Q: What does r2SCAN+SOC give for Pb2ZnSSe2 [Imm2]?
A: The volume is 28.1 Å³/atom.

Q: What does DFT (PBEsol) give for Sn2Cd2Se3Te [Pm] (on the lattice of Zn2Cd2Se3Te)?
A: The lowest zone-centre optic mode frequency (negative when imaginary) is 21.11 cm-1.

Q: What does DFT (PBEsol) give for CsLaTe2 [R3m]?
A: The volume is 41.7 Å³/atom.

Task: estimate the DFT (PBEsol) result for Cu3Sc3SiSe8 [P-4] (ε_biax = -2.4% in the (001) plane).
Answer: strain energy E_s 2.034 meV atom⁻¹ and average in-plane stress (σ_xx + σ_yy)/2 (tensile > 0) -0.589 GPa

Q: What does LC-ωPBE give for B2Al5As4Sb3 [R3m]?
A: The calculated E_g is 4.02 eV.

Q: What does WC give for Mg2Ge2P3As [C2]?
A: The ΔE_f is -0.29 eV/atom.

Q: What does hybrid DFT (HSE06) give for BaLaTi2O5 [P4/mmm]?
A: The calculated E_g is 0.00 eV.

Q: What does DFT-LDA give for SnCuGe [F-43m]?
A: The lowest zone-centre optic mode frequency (negative when imaginary) is 124.3 cm-1.

Q: What does PET-OMAD-S (machine-learned potential) give for Ba2OTe [P4/nmm]?
A: The volume is 31.3 Å³/atom.
In experiments on it, the volume is 31.49 Å³/atom (200 K, diffraction).

Q: What does DFT-LDA give for LuScIn4S8 [C2/m]?
A: The DOS near E_F (about ±0.4 eV) is 0.385 states/eV per atom.

Q: What does DFT (PBEsol) give for Li12Bi3Sb [Pm-3m]?
A: The ΔE_f is -0.59 eV/atom.

Q: What does DFT (PBEsol) give for NaRhSe2 [R3m] (remark: doubtful)?
A: The mean high-frequency relative permittivity is 15.59, the average κ_L at 300 K is 4.772 W m⁻¹ K⁻¹, the phonon thermal conductivity perpendicular to the c-axis at 300 K is 6.504 W m⁻¹ K⁻¹, the lattice thermal conductivity parallel to c (300 K) is 1.310 W m⁻¹ K⁻¹, the orientation-averaged phonon thermal conductivity at 300 K for isotopically pure material is 4.819 W m⁻¹ K⁻¹ and the directionally averaged long-wavelength refractive index is 3.948.

Q: What does DFT (r2SCAN) give for Zr4Si4Se3S [I4mm]?
A: The K_0 is 83 GPa.

Task: estimate the PET-OMat-S (machine-learned potential) result for RhPt2Sn [P4/mmm] (-1.2% [110] uniaxial strain).
Answer: strain energy E_s 1.480 meV atom⁻¹ and uniaxial normal stress (compression negative) -2.368 GPa

Q: What does DFT (r2SCAN) give for rock-salt MgSe [Fm-3m] (under 1.5 GPa pressure)?
A: The volume is 20.0 Å³/atom.

Q: What does PET-OMAD-S (machine-learned potential) give for SrAgSn [Imm2]?
A: The ΔE_f is -0.56 eV/atom.

Q: What does hybrid DFT (HSE06) give for WPt3In2 [P4/mmm] (on the lattice of WNi3In2)?
A: The DOS near E_F (about ±0.2 eV) is 0.349 states/eV per atom.

Q: What does DFT (PBEsol) give for La6P2Se3S [C2]?
A: The volume is 26.6 Å³/atom.

Task: estimate the DFT (r2SCAN) result for Cs2LiBiCl6 [Fm-3m].
Answer: lowest zone-centre optic mode frequency (negative when imaginary) 36.97 cm-1

Task: estimate the DFT (r2SCAN) result for Y3GaAlN5 [R3m] (remark: doubtful).
Answer: direction-averaged hole mass m_h (harmonic mean) 5.455 m0

Task: estimate the PET-MAD-S 1.6 (machine-learned potential) result for TiCu4Al [F-43m].
Answer: volume 13.0 Å³/atom

Task: estimate the CHGNet 0.3.0 (machine-learned potential) result for AuAgCl6 [R-3] (biaxially strained by -1.5% in the (0001) plane, cell otherwise fixed) (remark: without LO-TO splitting).
Answer: ω_max(Γ) 207 cm-1

Task: estimate the DFT (PBEsol) result for AgScS2 [P-4m2].
Answer: C13 59.07 GPa, C33 64.57 GPa, C44 9.78 GPa, Poisson's ratio (Voigt–Reuss–Hill average) 0.434, polycrystalline P-wave velocity 4.443 km s⁻¹ and transverse sound velocity v_t of the polycrystalline aggregate 1.516 km s⁻¹

Q: What does rev-vdW-DF2 give for Mg4Mn4Si3Ge [I4mm] (remark: not the ground state)?
A: The DOS near E_F (about ±0.4 eV) is 0.578 states/eV per atom, the spin polarization P close to the Fermi level is -12.42 % and the largest single-site spin moment (m_max) is 1.968 μB.

Q: What does GFN1-xTB (tight binding) give for hcp Ir [P6_3/mmc] (remark: without LO-TO splitting)?
A: The ω_max(Γ) is 103 cm-1.

Q: What does HISS give for ScSbSe [I4/mmm]?
A: The volume is 22.7 Å³/atom.

Task: estimate the DFT (PBEsol) result for Ir3Al5 [P2/m].
Answer: lowest zone-centre optic mode frequency (negative when imaginary) 44.89 cm-1, e-ph coupling constant 0.282 and average distance an electron travels between collisions at 300 K 8.734 nm

Q: What does hybrid DFT (HSE06) give for Mg8Cu2AlZn [P422] (-1% [001] uniaxial strain)?
A: The calculated E_g is 0.00 eV.

Task: estimate the DFT (PBEsol) result for LiZn2GaSe4 [I-42m].
Answer: electron band mass 0.14 m0

Task: estimate the hybrid DFT (HSE06) result for HfZr2Ti3Nb3Ga3 [Cmm2].
Answer: calculated E_g 0.00 eV

Task: estimate the DFT (PBEsol) result for HfSi [Cmcm].
Answer: K_0 163 GPa

Task: estimate the DFT (PBEsol) result for BaNiO3 [P6_3mc] (-1.5% [11-20] uniaxial strain).
Answer: volume 12.8 Å³/atom
In experiments on unstrained BaNiO3 (P63mc), the volume is 13.20 Å³/atom (diffraction).